DFT results

## TaNbP2 (Imm2)
PET-MAD-S 1.6+D3(BJ) (machine-learned potential) results
cell volume per atom: 15.6 A^3/atom

## VMoGeSi3 (Amm2)
WC results
calculated band gap: 0.00 eV

## ordered GaSe0.5S0.5 (R3m), +3.38% shear, axes [1-100] and [0001]
GW (G0W0@PBE) results
calculated band gap: 2.10 eV

## FeO (Fm-3m), +1% biaxial (001) strain at constant perpendicular cell length
DFT (PBEsol) results
density of states within about 0.2 eV of the Fermi energy: 0.661 states/eV per atom
average electron speed at the Fermi level: 3.089 10⁵ m/s
degree of spin polarisation around EF: -96.90 %
largest atomic spin magnetic moment: 3.607 μB
strain energy: 2.541 meV/atom
half-trace of the in-plane stress tensor (compression negative): 4.418 GPa
experiment: FeO (Fm-3m): ordered moment = 4.03 μB (for Fe, for the composition Fe₀.₉₉O, at 8 K, by neutron diffraction, on a powder)

## Mg6S3Te2Se (P31m), +1% biaxial strain in the (0001) plane
DFT-LDA results
strain energy: 1.188 meV/atom
half-trace of the in-plane stress tensor (compression negative): 0.746 GPa

## GaAlO3 (R-3)
DFT (PBE) results
theoretical density: 5.103 g/cm3
average nearest-neighbour interatomic distance: 1.893 Å
cell length a: 4.935 Å
c: 26.79 Å

## ordered Sc0.6In0.4N (R-3m)
PET-MAD-S 1.6 (machine-learned potential) results
formation enthalpy: -1.31 eV/atom

## Cs4HgCdTe2 (R-3m), biaxially strained by -2% in the (0001) plane
DFT (PBE) results
strain energy: 3.290 meV/atom
half-trace of the in-plane stress tensor (compression negative): -0.538 GPa

## LiCuIn2Te4 (I-4)
DFT (PBE) results
hole eff. mass (directional harmonic avg.): 0.212 m0

## Rh3Pt (Imm2)
DFT (PBEsol) results
remark: doubtful
theoretical density: 14.88 g/cm3

## 3C-SiC (F-43m)
r²SCAN+D3(BJ) results
energy relative to the P63mc (form 1) phase: 0.00 meV/atom

## CuPt-ordered InGaP2 (R3m), -0.75% biaxial strain in the (0001) plane
DFT (PBE) results
cell volume per atom: 23.4 A^3/atom

## NiAs-type CrTe (P6_3/mmc), +3.6% shear, axes [1-100] and [0001]
PET-OMat-S (machine-learned potential) results
strain energy: 2.467 meV/atom
shear stress: 0.951 GPa

## Zn2Sn2P3As (C2)
PET-MAD-S 1.6 (machine-learned potential) results
cell volume per atom: 23.3 A^3/atom

## BaCaMoWO8 (I-4)
DFT (PBEsol) results
formation enthalpy: -2.61 eV/atom

## SbFeO3 (R3c)
HSE06 hybrid DFT results
total magnetic moment per atom: 0.00 Bohr magnetons per atom